Within DFT (PBEsol), Cu$_2$Pd$_3$Se$_4$ in P2$_1$/c is found to have an incompressibility of 94 GPa.
double perovskite Ca$_2$FeReO$_6$ was studied in r2SCAN meta-GGA, where its net magnetization equals 0.30 μB per atom. When Ca2FeReO6 (P21/c) is measured, the saturation moment per atom is 0.312 μB (polycrystal, 4 K, extraction magnetometry at 30 T).
An interstitial N atom ($\mathrm{N_{i}}$) in ZrSnO$_3$ in R-3 was studied in the study of a defect in HSE06 (with r²SCAN+rVV10's lattice and size correction), where its depth of the defect donor level from the conduction band edge (HSE06 hybrid functional) equals 2.76 eV, its HSE06 acceptor ionisation energy of the defect, measured from the top of the valence band equals 0.57 eV and its HSE06 depth of the defect's deepest level from the nearer band edge equals 1.45 eV.
NiTaO$_4$ in P2/c was studied in r2SCAN meta-GGA, where its calculated band-gap energy equals 0.14 eV.
Within r²SCAN+rVV10, Ga$_3$O$_3$N in R-3m is found to have a D$_{calc}$ of 6.29 g/cc, an E$_{hull}$ (compound itself excluded from the hull) of 40 meV per atom and an E$_{coh}$ per atom of 4.87 eV atom⁻¹.
Within r²SCAN+U, the (10-10) surface of RaNiO3 in P63/mmc is found to have an adsorption energy E$_{ads}$ of H$_2$O on a surface metal or metalloid cation of -0.97 eV, an adsorption energy E$_{ads}$ of NH$_3$ on a surface metal or metalloid cation of -0.60 eV and an E$_{ads}$(H$_2$O) − E$_{ads}$(NH$_3$) on a metal or metalloid ion of -0.38 eV.
Within r2SCAN meta-GGA, LiAlTiO4 in P4322 is found to have a calculated band-gap energy of 3.46 eV.
Within r²SCAN+rVV10, LiZn$_2$V$_3$O$_8$ (20-1) in C2/m is found to have an electron affinity at the semilocal level of 3.22 eV and a semilocal IP of 3.81 eV.